DFT results

| formula | space group | case | method | remark | result | observed |
|---|---|---|---|---|---|---|
| Ru3Ni3Ta2 | P-6m2, No. 187 | - | r²SCAN | - | crystallographic density D_x 13.01 g/cm³; formation energy with respect to competing phases 70 meV atom⁻¹; atomization energy per atom 6.33 eV per atom; density of states at the Fermi level 0.63 per eV per atom | - |
| (101) InCd2AgSe4 surface | I-42m, No. 121 | - | the study of adsorption in HSE06 (starting from r2SCAN+rVV10's structures) | at this coverage | adsorption energy E_ads of H at the HSE06 level 1.06 eV | - |
| Cu3RbS2 | C2/m, No. 12 | - | HSE06 | - | calculated E_g 1.6 eV | - |
| (100) L21 AlCrCo2 surface | - | - | r²SCAN | - | surface energy 2.8 J m-2 | - |
| Cu5Pt2Ge | Pbam, No. 55 | - | r²SCAN | - | ΔE_ads(OH) at the r²SCAN level -0.27 eV; energy of chlorine adsorption with the regularized-restored SCAN (r²SCAN) functional -1.22 eV; E_ads(Cl) − E_ads(OH) (r²SCAN) -0.946 eV | - |
| Pd2AuH2 | I4/mmm | - | r²SCAN | - | net magnetization 0.0 μB per atom | - |
| beta-gallium(III) selenide | - | - | G0W0 from r2SCAN | - | calculated G0W0 band gap 2.49 eV | band gap 1.96 eV (β, 300 K, indirect, electroabsorption) |
| Al3Zr3C5 | P63/mmc, No. 194 | - | r²SCAN | - | V/N 12 Å^3/atom | - |
| Cr3Mn2O12 | P21/c, No. 14 | - | r2SCAN+U | - | largest local moment 3.23 Bohr magnetons; magnetic polarization J 0.00 T; energy advantage of parallel spin alignment over the best alternative arrangement -4 meV per magnetic atom | - |
| SnIn2ZnP4 | I-42m, No. 121 | - | HSEsol | - | calculated E_g 1.5 eV | - |
| (311) C15 Ir2La surface | - | - | r²SCAN | - | vacuum work function 3.3 eV | - |
| Pt2Ni13 | P-1, No. 2 | - | r²SCAN | - | elongation of the equilibrium crystal shape 1.094; equilibrium crystal shape (ECS) flatness 1.03; percentage area of the main crystallographic form in the equilibrium habit 16 %; average surface energy of the equilibrium crystal shape 2.03 J m-2; formation energy of a 5-nanometer particle 0.232 eV per atom; equilibrium crystal shape (ECS) sphericity Ψ 0.94 | - |
| ZrNb | P4/nmm | (001) surface | r²SCAN | - | energy of fluorine adsorption with the regularized-restored SCAN (r²SCAN) functional -2.513 eV | - |
| orthorhombic perovskite scandium aluminate | - | - | fully quasi-harmonic phonons in HSE06 (with r2SCAN's k-mesh correction) | - | average linear thermal expansion coefficient at 300 K (HSE06, full QHA) 7.5 ppm/°C | linear thermal expansion coefficient 9 10⁻⁶/K (283 to 1373 K, high-temperature X-ray powder diffraction) |
| La2Pd6P3 | P-62m | (10-10) surface | r²SCAN | - | energy of hydrogen adsorption with the regularized-restored SCAN (r²SCAN) functional -0.28 eV; energy of sulfur adsorption with the regularized-restored SCAN (r²SCAN) functional -2.002 eV; r2SCAN-calculated ΔΔE_ads(H − S) 1.72 eV | - |
| SrAg2SnS4 | I222 | - | r²SCAN | - | V/N 24 Å^3/atom | - |
| InScS2 | P63/mmc, No. 194 | - | r²SCAN | - | heat of formation -1.5 eV per atom | - |
| GeBrF | Pnma, No. 62 | - | r2SCAN+rVV10 | - | crystallographic density D_x 4.22 g/cm³; formation energy with respect to competing phases 36 meV atom⁻¹; atomization energy per atom 3.50 eV per atom | - |
| SnPd8Ca7Te8O48 | P-3, No. 147 | - | r2SCANh | - | V/N 13 Å^3/atom | - |
| WGa15Zn8O32 | R-3m, No. 166 | - | PBEsol | - | crystallographic density D_x 6.40 g/cm³; formation energy with respect to competing phases 48 meV atom⁻¹; density of states at the Fermi level 0.13 per eV per atom | - |
| HgAg2GeTe2S2 | C2, No. 5 | - | G0W0 with spin-orbit coupling | - | calculated E_g 0.7 eV | - |
| Zn5Ni6Y3 | Immm, No. 71 | - | r2SCANh | - | net magnetization 0.0 μB per atom | - |
| AlCdBO4 | I-4, No. 82 | neutral boron vacancy, B-rich limit | r2SCAN+rVV10 | - | E_form 11.2 eV | - |
| GaIn15Te8Se16 | Cm, No. 8 | - | HSEsol | - | heat of formation -0.6 eV per atom | - |
| MgSb2P2O10H2 | P1, No. 1 | - | r²SCAN | - | shear elastic modulus 17 GPa; elastic modulus (E) 43 GPa | - |
| W31Sr | Fm-3m, No. 225 | - | r²SCAN | - | lowest optical phonon frequency at Γ 115 cm⁻¹; maximum zone-center phonon frequency without the nonanalytic correction 250 cm⁻¹ | - |
| Cu2SiTe3 | Cc | - | an optimally tuned hybrid (PBE-based) | - | tuned fraction of short-range exact exchange 24.5 %; WF spread Ω for the orbital used to tune the hybrid 5.00 Å² | - |
| InTh3C2 | P63/mmc, No. 194 | - | r²SCAN | - | net magnetization 0.0 μB per atom | - |
| Ta5N6 | P63/mcm | - | r²SCAN | the magnetic order is undecided | net magnetization 0.1 μB per atom | - |
| (10-14) TaHfC2 surface | R-3m, No. 166 | - | PET-MAD | - | ΔE_ads of undissociated H2O (relaxed and computed with an ML potential) -0.76 eV | - |
| CoHfGe2 | Pbam, No. 55 | - | PBEsol | - | shear elastic modulus 89 GPa; elastic modulus (E) 226 GPa | - |
| (110) Sn2PdLa surface | Cmcm, No. 63 | - | r²SCAN | - | vacuum work function 3.4 eV | - |